ordered Cd₀.₅Hg₀.₅S in Pmc2₁ (lattice parameters set to MgHgS₂ values) was studied in DFT-PBEsol, where its calculated smallest valence-to-conduction band gap at the same k-point equals 0.332 eV. tetragonal lanthanum vanadate (under uniaxial strain of +1% in the [001] direction) was studied in DFT-HSE06, where its calculated smallest valence-to-conduction band gap at the same k-point equals 4.564 eV. Within DFT-PBEsol, ordered Hg₀.₂Zn₀.₈S in I-4 ((001) biaxial strain, ε = +1.6%) is found to have a calculated smallest valence-to-conduction band gap at the same k-point of 1.289 eV. Sc₃YO₈ in Cm ((010) biaxial strain, ε = +1.6%) was studied in r2SCAN0, where its calculated smallest valence-to-conduction band gap at the same k-point equals 6.492 eV. Within PBE0-1/3, Zr₃Sr₂BaO₉ in P4/mmm is found to have a calculated smallest valence-to-conduction band gap at the same k-point of 6.736 eV. InAgGeO₄ in I-4 was studied in DFT-HSE06, where its calculated smallest valence-to-conduction band gap at the same k-point equals 2.554 eV. Within HISS, Ga₂In₂BAs₅ in I-4m2 (under uniaxial strain of +3% in the [110] direction) is found to have a calculated smallest valence-to-conduction band gap at the same k-point of 0.817 eV, an E_strain of 5.681 meV atom⁻¹ and a uniaxial tensile stress (negative in compression) of 2.762 GPa. When unstrained AgInSe2 (chalcopyrite, I-42d) is measured, the band gap is 1.24 eV (300 K). tetragonal silver indium selenide (under uniaxial strain of -4.5% in the [110] direction) was studied in DFT-HSE06, where its calculated smallest valence-to-conduction band gap at the same k-point equals 0.947 eV, its E_strain equals 7.946 meV atom⁻¹ and its uniaxial tensile stress (negative in compression) equals -1.961 GPa. Within r2SCAN0, BiMgCsBr₆ in P312 is found to have a calculated smallest valence-to-conduction band gap at the same k-point of 5.459 eV. RhKS₂ in R-3m was studied in DFT-r2SCAN, where its calculated smallest valence-to-conduction band gap at the same k-point equals 1.482 eV. In the lab, unstrained AgAlTe2 (I-42d) shows a band gap of 2.27 eV. Within r2SCAN+SOC, chalcopyrite silver aluminum telluride (under uniaxial strain of +0.8% in the [110] direction) is found to have a calculated smallest valence-to-conduction band gap at the same k-point of 1.520 eV. rhombohedral bismuth ferrite in R3c ((10-10) biaxial strain, ε = +2%) was studied in DFT (LDA), where its calculated smallest valence-to-conduction band gap at the same k-point equals 1.065 eV. ordered Mg₀.₅Cd₀.₅Se in R3m (under uniaxial strain of -3.6% in the [0001] direction) was studied in B3LYP, where its calculated smallest valence-to-conduction band gap at the same k-point equals 2.594 eV. ordered Hg₀.₅Zn₀.₅Te in P-4m2 ((001) biaxial strain, ε = +3%) was studied in MS2, where its calculated smallest valence-to-conduction band gap at the same k-point equals 0.239 eV. BaSr2CaSe4 in P2/m (on the lattice of BaSr2CaTe4) was studied in DD-r2SCANH, where its calculated smallest valence-to-conduction band gap at the same k-point equals 3.770 eV. Within DFT-HSE06, In₂ScYN₄ in I-4m2 is found to have a calculated smallest valence-to-conduction band gap at the same k-point of 2.324 eV. Within B3LYP+SOC, CdIn2GeSbAs3 in Cm (remark: doubtful) is found to have a calculated smallest valence-to-conduction band gap at the same k-point of 0.401 eV. Al₃PAs₂ in I-4m2 (3 GPa) was studied in HSEsol, where its calculated smallest valence-to-conduction band gap at the same k-point equals 2.407 eV. Within DFT-HSE06, GaIn₅As₃PSb₂ in P1 ((010) biaxial strain, ε = -2.4%) is found to have a calculated smallest valence-to-conduction band gap at the same k-point of 0.381 eV. Zn₃PbSe₄ in P-43m (lattice parameters set to PbZn₃S₄ values) was studied in DFT-PBEsol (remark: doubtful: the gap is so narrow that the bands may be crossed or inverted), where its calculated smallest valence-to-conduction band gap at the same k-point equals 1.275 eV. SnCa₂Te₃ in Immm (under uniaxial strain of -1% in the [010] direction) was studied in DFT-PBEsol, where its calculated smallest valence-to-conduction band gap at the same k-point equals 1.184 eV. Zn₃Hg₂S₄Se in I-4m2 was studied in DFT-PBEsol, where its calculated smallest valence-to-conduction band gap at the same k-point equals 0.315 eV. wurtzite-derived Mg₂PN₃ was studied in N12, where its calculated smallest valence-to-conduction band gap at the same k-point equals 4.637 eV. As measured, BP (F-43m) has a smallest direct gap of 4.25 eV (film, photo- and electroreflectance). zinc blende boron phosphide was studied in GW (G0W0 from PBE), where its calculated smallest valence-to-conduction band gap at the same k-point equals 4.282 eV. Within HISS, Ag₃AsSe₄ in P-43m ((111) biaxial strain, ε∥ = -2.4%, ε⊥ = 0) (remark: doubtful) is found to have a calculated smallest valence-to-conduction band gap at the same k-point of 1.159 eV. TaLi₇O₆ in R3 ((11-20) biaxial strain, ε = -0.75%) was studied in DFT-HSE06, where its calculated smallest valence-to-conduction band gap at the same k-point equals 6.360 eV. Within vdW-DF-C09, ZnK₂GeO₄ in I-4 is found to have a calculated smallest valence-to-conduction band gap at the same k-point of 2.879 eV. Within revPBE0, BaSr2Bi2 in P-3m1 (on the lattice of BaSr2Sb2) is found to have a calculated smallest valence-to-conduction band gap at the same k-point of 2.107 eV. SnCoMnTi in F-43m ((001) biaxial strain, ε = +3%) was studied in HISS (remark: doubtful), where its calculated smallest valence-to-conduction band gap at the same k-point equals 1.677 eV. SrHfV2O8 in C2/m (-1.5% uniaxial strain along [001]) was studied in r2SCAN0, where its calculated smallest valence-to-conduction band gap at the same k-point equals 5.740 eV. AuMgCsTe₂ in Cmme was studied in DD-PBE0, where its calculated smallest valence-to-conduction band gap at the same k-point equals 3.494 eV. KSe in Immm was studied in WC, where its calculated smallest valence-to-conduction band gap at the same k-point equals 1.218 eV.